First-principles data

compound & space group & system & theory & remark & electron affinity χ [eV] & experimental value \\
\hline
tetragonal Al1 N5 Sc4(100) slab & I4/m & 3.5 Å film & GGA-PBEsol & - & 2.43 & - \\
rhombohedral Cl1 Li4 P1(11$\bar{2}$0) slab & R$\bar{3}$m & 6.3 Å film & GGA-PBEsol & - & 2.81 & - \\
trigonal F6 Hf1 Li2(10$\bar{1}$0) slab & P$\bar{3}$1m & 17.2 Å film & GGA-PBE & - & 1.02 & - \\
cubic SrF2 & Fm-3m & (111) surface, 6.8 Å film & GGA-PBEsol & - & 1.43 & - \\
3R-MoS$_{2}$ & - & sheet, 3 layers & optB86b-vdW & doubtful & 4.51 & MoS2 (P63/mmc): electron affinity 4 eV \\
In6AsP2Sb3 & P31m & (10-10) surface, 6.7 Å film & WC & - & 4.20 & - \\
zinc-blende CdS(110) slab & - & 8.2 Å film & r²SCAN & - & 4.17 & CdS (P63mc): electron affinity 4.8 eV (single crystal, photoemission) \\
Cs2O & R-3m & (11-20) surface, 8.5 Å film & GGA-PBE & - & 1.43 & Cs2O (R-3m): electron affinity 0.6 eV (n-type) \\
CdI2-type HfSe$_{2}$ & - & sheet, 1 layer & rVV10 & - & 5.04 & - \\
TiO$_{2}$(B) & C2/m & (001) slab, 18.8 Å film & LDA & - & 4.83 & TiO2 (phase not stated): electron affinity 4.1 eV \\
chalcopyrite AgGaS2 & I-42d & (110) surface, 7.9 Å film & LDA & - & 4.47 & - \\
HfSSe & P2/m & sheet, 1 layer & rev-vdW-DF2 & - & 5.33 & - \\
LaY3O6 & Cm & (010) surface, 5.5 Å film & GGA-PBE & - & 1.36 & - \\
NaH & Fm-3m & (110) surface, 11.9 Å film & r²SCAN & - & 0.91 & - \\
YAgTe2 & P-421m & (100) surface, 17.3 Å film & r2SCAN+rVV10 & - & 4.60 & - \\
chalcopyrite CuInSe$_{2}$(110) slab & I$\bar{4}$2d & 10.2 Å film & HSE03 & - & 4.25 & CuInSe2 (chalcopyrite, I-42d): electron affinity 4.6 eV (300 K) \\